{"formula": "double perovskite Ba2LuBiO6", "xc": "r2SCAN+rVV10", "volume per atom [A^3/atom]": 15}
{"formula": "NaB3O5", "sg": "Pnma", "xc": "r2SCAN+rVV10", "volume per atom [A^3/atom]": 12, "observed": "NaB3O5 (P21/c): volume = 11.12 Å³/atom (diffraction)"}
{"formula": "NaPtB", "sg": "P213", "xc": "r2SCAN meta-GGA", "volume per atom [A^3/atom]": 16}
{"formula": "Ni3RhH4", "sg": "Pm-3m", "xc": "r2SCAN meta-GGA", "volume per atom [A^3/atom]": 7}
{"formula": "Li2FeInO4", "sg": "Pm", "xc": "r2SCAN+U", "volume per atom [A^3/atom]": 12}
{"formula": "Ca2BN2(N3)", "sg": "C2/m", "xc": "r2SCAN meta-GGA", "volume per atom [A^3/atom]": 15}
{"formula": "LiNdTi2O6", "sg": "Pbcm", "xc": "r2SCAN meta-GGA", "volume per atom [A^3/atom]": 11}
{"formula": "CaMgSn2P4", "sg": "I-4", "xc": "r2SCAN meta-GGA", "volume per atom [A^3/atom]": 27}
{"formula": "Cs2NaSbCl6", "sg": "R3m", "xc": "r2SCAN+rVV10", "volume per atom [A^3/atom]": 44}
{"formula": "AgAuGa2Te4", "sg": "I-4", "xc": "r2SCAN meta-GGA", "volume per atom [A^3/atom]": 30}
{"formula": "BaPbF6", "sg": "R-3", "xc": "r2SCAN+rVV10", "volume per atom [A^3/atom]": 15, "observed": "BaPbF6 (R-3m): volume = 15.08 Å³/atom (diffraction)"}
{"formula": "SbTeI", "sg": "P3m1", "xc": "r2SCAN+rVV10", "volume per atom [A^3/atom]": 36, "observed": "SbTeI (C2/m): volume = 34.63 Å³/atom (diffraction)"}
{"formula": "Ga5Te6Cl3", "sg": "Pm", "xc": "r2SCAN+rVV10", "volume per atom [A^3/atom]": 35}
{"formula": "La3Th", "sg": "Pmmm", "xc": "r2SCAN meta-GGA", "volume per atom [A^3/atom]": 35}
{"formula": "Sc2InN", "sg": "P63/mmc", "xc": "r2SCAN+rVV10", "volume per atom [A^3/atom]": 17}
{"formula": "SrAlO(BO3)", "sg": "Pccn", "xc": "DFT (PBEsol)", "volume per atom [A^3/atom]": 14}